Computed values

| compound | space group | case | method | result | experimental value |
|---|---|---|---|---|---|
| CoNi₂Cu₃Sn₂ | Pm | uniaxial strain ε = -1.5% along [100] | PBEsol | lattice constant a 4.629 Å; lattice constant b 4.260 Å; lattice constant c 5.238 Å; density 9.717 g/cm³; mean distance to the nearest neighbour 2.568 Å; shortest distance from Co to its first shell of neighbours 2.580 Å | - |
| BiVS₄ | P6̄m2 | - | PBE+D3(BJ) | lattice constant a 3.408 Å; lattice constant c 11.97 Å; density 5.353 g/cm³; mean distance to the nearest neighbour 2.569 Å | - |
| Cs₂CuNbSe₄ | Fddd | at 1 GPa | PBEsol | lattice constant a 5.696 Å; lattice constant b 14.09 Å; lattice constant c 24.56 Å; density 4.977 g/cm³; mean distance to the nearest neighbour 2.700 Å; shortest distance from Se to its first shell of neighbours 2.405 Å | Cs2CuNbSe4 (Fddd): a = 5.804, b = 14.486, c = 25.418 Å (293 K, diffraction, on the paper's own axes) |
| Pt6GeSi2 | P-6 | +1% uniaxial strain along [0001] | r2SCAN | lattice constant a 6.511 Å; lattice constant c 3.653 Å; density 16.09 g/cm³; mean distance to the nearest neighbour 2.449 Å; shortest distance from Ge to its first shell of neighbours 2.412 Å; longest distance from Ge to its first shell of neighbours 2.412 Å | - |
| VAsF | Cmmm | - | PBEsol | lattice constant a 7.101 Å; lattice constant b 9.195 Å; lattice constant c 2.707 Å; density 5.443 g/cm³; mean distance to the nearest neighbour 2.170 Å | - |
| Ga₂ScN₃ | P6₃mc | uniaxial strain ε = +2.4% along [112̄0] | PBE | lattice constant a 3.319 Å; lattice constant c 15.91 Å; density 4.880 g/cm³; mean distance to the nearest neighbour 1.993 Å; shortest distance from Ga to its first shell of neighbours 1.966 Å; longest distance from Ga to its first shell of neighbours 2.029 Å | - |
| TiTaGe₂ | Pmm2 | -2% biaxial strain parallel to (100) | PBEsol | lattice constant a 3.050 Å; lattice constant b 4.131 Å; lattice constant c 5.056 Å; density 9.753 g/cm³; mean distance to the nearest neighbour 2.681 Å; shortest distance from Ge to its first shell of neighbours 2.671 Å | - |
| ordered CsPbCl₁.₅Br₁.₅ | P4mm | at 1 GPa | PBEsol | lattice constant a 5.656 Å; lattice constant c 11.46 Å; density 4.647 g/cm³; mean distance to the nearest neighbour 3.003 Å; shortest distance from Cs to its first shell of neighbours 3.686 Å; longest distance from Cs to its first shell of neighbours 4.032 Å | - |
| Cs₄ZnCl₆ | Im3̄m | - | PBEsol | lattice constant a 9.587 Å; density 3.052 g/cm³; mean distance to the nearest neighbour 2.827 Å; shortest distance from Cs to its first shell of neighbours 3.391 Å; longest distance from Cs to its first shell of neighbours 3.391 Å | - |
| Gd₂Co₁₇C₃ | R3̄m | - | PBE+U | lattice constant a 8.569 Å; lattice constant c 12.21 Å | - |
| TiTaGe₄ | F222 | -0.5% biaxial strain parallel to (100) | PBE | lattice constant a 5.077 Å; lattice constant b 8.655 Å; lattice constant c 8.832 Å; density 8.887 g/cm³; mean distance to the nearest neighbour 2.641 Å; shortest distance from Ta to its first shell of neighbours 2.658 Å | - |
| MgCuSn₂H₆ | Amm2 | - | rev-vdW-DF2 | lattice constant a 6.026 Å; lattice constant b 3.292 Å; lattice constant c 13.77 Å; density 4.027 g/cm³; mean distance to the nearest neighbour 1.610 Å | - |
| ordered Sn₀.₇₅Ge₀.₂₅O₂ | P2 | - | PBEsol | lattice constant a 4.652 Å; lattice constant b 5.654 Å; lattice constant c 5.142 Å; density 6.839 g/cm³; mean distance to the nearest neighbour 1.964 Å; β of the conventional cell 91.34 ° | - |
| Eu₄Sm₅Ga₄ | I4/m | - | PBE+U | lattice constant a 12.19 Å; lattice constant c 5.281 Å | - |
| ordered Ba₀.₅Ca₀.₅FCl | P4mm | uniaxial strain ε = +0.8% along [001] | LDA | lattice constant a 4.026 Å; lattice constant c 6.942 Å; density 4.224 g/cm³; mean distance to the nearest neighbour 2.598 Å; shortest distance from F to its first shell of neighbours 2.350 Å; longest distance from F to its first shell of neighbours 3.015 Å | - |
| GeHf₅N₈ | I4̄ | - | PBE | lattice constant a 7.568 Å; lattice constant c 7.251 Å; density 8.613 g/cm³; mean distance to the nearest neighbour 1.991 Å; shortest distance from Hf to its first shell of neighbours 2.039 Å; longest distance from Hf to its first shell of neighbours 2.115 Å | - |